| formula | symmetry | system | expt. | method | result |
|---|---|---|---|---|---|
| Cd3(BO3)2 (cadmium orthoborate) | C2/m | - | - | HSE | calculated band gap 2.65 eV |
| Cu2SbAsS4 | P2_1/c | - | - | HSE | calculated least direct gap 1.55 eV |
| Hf3Mo3BeAs2 | P-62m | - | - | r²SCAN | volume 16.3 Å³/atom |
| Li2GeO3 (lithium metagermanate) | C2/c | - | Li2GeO3 (Cmc21): density = 3.53 g/cm³ (294 K) | r²SCAN | density 4.45 g/cm³; cohesive energy 4.73 eV/atom |
| KSbTe2 | R-3m | - | - | HSE06, on the structure from r2SCAN+rVV10 | electronic permittivity in HSE06 11.71 |
| Nb5Ga4 | P6_3/mcm | - | - | GGA-PBEsol | mean linear thermal expansion at 300 K in the full quasi-harmonic approximation by PBEsol 7.8 10⁻⁶/K; share of the other modes' expansion at 300 K that stiffening modes cancel, by PBEsol 0.0 % |
| ScCuAs2 | P4/nmm | - | - | r2SCAN+rVV10 | width of the hyperbolic range of photon energy 0.53 eV; chroma C* 3; lightness L* 76; redness a* 3; yellowness b* 1; least plasma energy over polarisations 1.69 eV |
| In3SnPSe3 | P3m1 | - | - | r²SCAN | calculated Kane energy of the transition across the least direct gap 2.84 eV |
| Li5AuN2 | P-3m1 | - | - | GGA-PBEsol | energy of formation -0.38 eV/atom |
| Ga2GeTe | I-42d | - | - | r2SCAN with spin-orbit coupling | split-off energy of the valence edge in r2SCAN 0.517 eV; spin splitting at the valence edge in r2SCAN 0.000 meV; Rashba coefficient of the valence edge in r2SCAN 0.08 eV Å; spin splitting at the conduction edge in r2SCAN 0.000 meV; Rashba coefficient of the conduction edge in r2SCAN 0.09 eV Å |
| SrHgS2 | R-3m | - | - | r²SCAN | density 4.31 g/cm³; energy above competing phases 68 meV/atom |
| Li4HfTe4 | P2/m | - | - | r²SCAN | volume 27.1 Å³/atom |
| Os2AlSi | P4/mmm | - | - | time-dependent r2SCAN | main peak of electron energy loss by TDDFT 25.3 eV |
| Ba3Pb5S8 | R3m | - | - | r2SCAN+rVV10 | density 6.13 g/cm³; cohesive energy 4.25 eV/atom |
| ordered Rb0.5Li0.5Cl | Cmcm | - | - | r2SCAN+rVV10 | density 2.80 g/cm³; energy above competing phases 0 meV/atom; cohesive energy 3.47 eV/atom |
| K2Na3TlO4 | Pmc21 | temperature: 300 | - | Boltzmann equation in r2SCAN | mean lattice thermal conductivity at 300 K by the Boltzmann equation in r2SCAN 1.06 W/(m K); lattice thermal conductivity in its worst direction at 300 K by the Boltzmann equation in r2SCAN 0.87 W/(m K); ratio of the best direction's lattice thermal conductivity to the worst's at 300 K by the Boltzmann equation in r2SCAN 1.44; mean width of the phonons, as a share of their frequency, in r2SCAN at 300 K 4.9 %; share of the lattice thermal conductivity that is tunnelling between modes in r2SCAN at 300 K 39 % |
| LiMnAs | P4/nmm | - | ordered moment = 3.72 μB (tetragonal, antiferromagnetic, for Mn, 1.6 K, neutron powder diffraction) | r²SCAN | largest atomic moment 4.03 μB; magnetisation 0.00 T; lead of parallel spins over the best other order -421 meV per magnetic atom |
| RbI2O5F | Pc | - | - | r2SCAN, of the electrons alone, at long wavelengths | birefringence 0.223; refractive index 1.765 |
| WNiB2 | P21/m | - | - | r²SCAN | density 11.61 g/cm³; energy above competing phases 111 meV/atom; states at Fermi level 0.28 per eV per atom |
| perovskite barium zirconium sulfide | - | - | static permittivity = 80 (distorted perovskite (GdFeO3 type), single crystal, impedance spectroscopy) | r2SCAN+rVV10 | static permittivity 61.7 |
| I2O5 (iodine pentoxide) | P2_1/c | - | - | r2SCAN+rVV10 | change of the mean refractive index with pressure 42.12 10⁻³ per GPa; largest stress-optic coefficient 47.21 per TPa; largest acousto-optic figure of merit for longitudinal sound 178.4 10⁻¹⁵ s³/kg; largest Brillouin figure n⁷p²/ρv 1907.2 10⁻⁹ m² s/kg |
| MgS2 | Pa-3 | - | - | r²SCAN | density 2.58 g/cm³; energy above competing phases 5 meV/atom; cohesive energy 3.65 eV/atom |
| Ba3BiN | P63/mmc | - | - | r2SCAN+rVV10 | highest vibration at Γ, without the longitudinal shift 447 cm⁻¹; frequency of the strongest infrared line 329 cm⁻¹; share of the strongest infrared line in the strength of all 51 %; strength of the strongest infrared line 2616 km/mol per formula unit; strength per volume of all the infrared lines 30.34 km/mol per Å³ |
| BaB2O3F2 | P321 | - | - | r²SCAN | density 4.71 g/cm³; energy above competing phases 55 meV/atom; cohesive energy 6.24 eV/atom |